Calculated properties

optB86b-vdW predicts that monoclinic ordered Sr0.5Ca0.5SnS2 in P2/m has a volume of 25.1 Å³ per atom.
SCAN+rVV10 gives tetragonal intermetallic Sc2Au3Ag in P4mm a volume of 17.9 Å³ per atom.
rVV10 predicts that cubic Xe in Pm-3n has a volume of 57.6 Å³ per atom.
PET-OMat-S (machine-learned potential) gives rhombohedral ordered In1.25Al0.75NSb in R3m a volume of 21.4 Å³ per atom.
TM gives TaP in I41md a volume of 15.5 Å³ per atom.
r²SCAN predicts that trigonal ordered Zn0.25Cd0.75S0.75Se0.25 in P3m1 (1 GPa) has a volume of 24.3 Å³ per atom.
r²SCAN gives Mg2NiN2 in C2/m (+1.5% biaxial strain in the (001) plane) a volume of 12.3 Å³ per atom.
MACE-MPA-0 (machine-learned potential) gives rhombohedral In2S3 (indium sulfide) in R-3c a volume of 22.6 Å³ per atom. Experiment gives it a volume of 21.83 Å³/atom (diffraction).
HSE06 predicts that rhombohedral ordered CdSe0.75Te0.25 in R3m has a volume of 30.5 Å³ per atom.
GGA-PBEsol gives tetragonal intermetallic Sc3Ni2Zn in P4/mmm (biaxially strained by +2.4% in the (100) plane) a volume of 16.5 Å³ per atom.
PET-OMat-S (machine-learned potential) gives orthorhombic ordered LaCo2BSi0.5Ge0.5 in Amm2 a volume of 15.2 Å³ per atom.
r²SCAN gives orthorhombic intermetallic HfNb5Pd2 in Immm (biaxially strained by -1% in the (100) plane) a volume of 17.5 Å³ per atom.
AM05+U predicts that monoclinic Cu2NiSiO4 in P2/m (uniaxial strain ε = -0.8% along [001]) has a volume of 9.8 Å³ per atom.
r²SCAN gives cubic MoSnO4 (molybdenum tin oxide) in P213 (biaxially strained by +3% in the (001) plane) a volume of 17.2 Å³ per atom.
HSE06 predicts that trigonal MgBeSbH in P3m1 has a volume of 15.4 Å³ per atom.
GGA-PBEsol gives tetragonal Ba3PtO4 (barium platinum oxide) in I4/mmm a volume of 17.6 Å³ per atom.
PET-OMat-S (machine-learned potential) predicts that Pt3Ag in Cmmm has a volume of 15.9 Å³ per atom. Experiment gives Pt3Ag (Pm-3m) a volume of 14.83 Å³/atom (diffraction).
GGA-PBEsol gives trigonal TaNbSi3C5 in P3m1 (6 GPa) a volume of 11.5 Å³ per atom.
optB86b-vdW gives BiGaWO6 in P312 a volume of 12.8 Å³ per atom.
PET-OMat-S (machine-learned potential) gives YO in P63/mmc a volume of 14.3 Å³ per atom.
PET-OMAD-S (machine-learned potential) predicts that MoSi in P4/nmm has a volume of 13.8 Å³ per atom.
PET-MAD-S 1.6 (machine-learned potential) predicts that tetragonal Sr2Ir2GaSi (strontium iridium gallium silicide) in P4mm has a volume of 23.4 Å³ per atom.
PET-OMAD-S+D3(BJ) (machine-learned potential) predicts that ZnSnN2 in R-3m has a volume of 10.9 Å³ per atom.
GGA-PBEsol predicts that NaCl-type BaTe (1 GPa) has a volume of 40.8 Å³ per atom. When BaTe (Fm-3m) at ambient pressure is measured, the volume is 42.62 Å³/atom (diffraction).
LDA gives trigonal SrOs2O6 (strontium osmium oxide) in P-31m (biaxially strained by +1% in the (0001) plane) a volume of 13.4 Å³ per atom.
GGA-PBEsol gives tetragonal intermetallic Nb8Ag in I4/mmm a volume of 17.5 Å³ per atom.
MACE-MPA-0 (machine-learned potential) predicts that rhombohedral MgCu4S3Te2 in R3m has a volume of 21.9 Å³ per atom.
r²SCAN gives orthorhombic ordered Zn0.4Cd0.6S0.2Se0.8 in Imm2 a volume of 25.6 Å³ per atom.
HSE12s gives hexagonal intermetallic Ti4GaSn in P-6m2 (biaxially strained by -4.5% in the (11-20) plane) a volume of 15.9 Å³ per atom.
GGA-PBEsol gives hexagonal Nb4B2SnSb in P-6m2 a volume of 16.1 Å³ per atom.
HSE06 gives tetragonal RbCuCl2 (rubidium copper chloride) in P4/nmm a volume of 26.4 Å³ per atom.
PET-OMat-S (machine-learned potential) gives Ti2NbN3 in Immm a volume of 10.1 Å³ per atom.